Crystal	Symmetry	System	measured	Theory	Remark	Result
Ca2IrB	R3m	neutral Ir vacancy, 28-atom cell	-	vdW-DF	-	electronic DOS in a window of about ±0.4 eV centered on the Fermi energy 0.603 states/eV per atom
La₃YPt₈	Cm	-	-	DFT-PBEsol	-	electronic DOS in a window of about ±0.4 eV centered on the Fermi energy 0.496 states/eV per atom
Cs₂AgPbCl₆	I4/m	-	-	DFT-HSE06	-	electronic DOS in a window of about ±0.4 eV centered on the Fermi energy 0.147 states/eV per atom
Ag₂ZnGeTe₄	I-42m	bromine incorporated on the tellurium sublattice, 1 in 16	-	DFT-PBEsol	-	electronic DOS in a window of about ±0.4 eV centered on the Fermi energy 0.305 states/eV per atom
GeSi₁₂C₃	P1	-	-	DFT-PBEsol	doubtful: it relaxed to a cell whose proportions differ from the given one's by over 8%	electronic DOS in a window of about ±0.4 eV centered on the Fermi energy 0.147 states/eV per atom
RuO₃	P6₃22	chlorine incorporated on the oxygen sublattice, 1 in 18	-	DFT-PBEsol	-	electronic DOS in a window of about ±0.4 eV centered on the Fermi energy 0.495 states/eV per atom
NbSn₂Se₃S₃	Cm	-	-	r²SCAN-L	-	electronic DOS in a window of about ±0.4 eV centered on the Fermi energy 0.266 states/eV per atom
Gd₂Zn₆Ge₃	P-62m	-	-	DFT-PBEsol	-	electronic DOS in a window of about ±0.4 eV centered on the Fermi energy 0.504 states/eV per atom; DOS spin polarization near EF -63.85 %; largest on-site spin moment 6.771 μ_B
TaW3S7Te	P3m1	Cl substituting for S (site 3 of 7), 1 in 28	-	DFT-r2SCAN	-	electronic DOS in a window of about ±0.4 eV centered on the Fermi energy 0.259 states/eV per atom
Mg₄Rh₇As₆	Im-3m	neutral vacancy on the arsenic sublattice, 34-atom cell	-	DFT (LDA)	-	electronic DOS in a window of about ±0.4 eV centered on the Fermi energy 0.368 states/eV per atom
Ba₅Bi₂P	P-1	-	-	rev-vdW-DF2	-	electronic DOS in a window of about ±0.4 eV centered on the Fermi energy 0.587 states/eV per atom
L12-ordered CoPt₃	-	-	ordered moment = 1.64 μB (for Co, polarized neutron diffraction)	BEEF-vdW	-	electronic DOS in a window of about ±0.4 eV centered on the Fermi energy 1.271 states/eV per atom; DOS spin polarization near EF -41.51 %; largest on-site spin moment 1.931 μ_B
TaNb₂W₄Mo	Pmmm	neutral tungsten-on-molybdenum antisite defect, 32-atom cell	-	DFT-r2SCAN	-	electronic DOS in a window of about ±0.4 eV centered on the Fermi energy 0.510 states/eV per atom
CsCl-type PdAl	-	-	-	WC	-	electronic DOS in a window of about ±0.4 eV centered on the Fermi energy 0.317 states/eV per atom
CaLa₃Bi₄	Pm-3m	-	-	SOGGA	-	electronic DOS in a window of about ±0.4 eV centered on the Fermi energy 0.726 states/eV per atom
Ca3LaTi4O12	Pm	Hf substituting for Ti (site 2 of 2), 1 in 8	-	SG4	-	electronic DOS in a window of about ±0.4 eV centered on the Fermi energy 0.227 states/eV per atom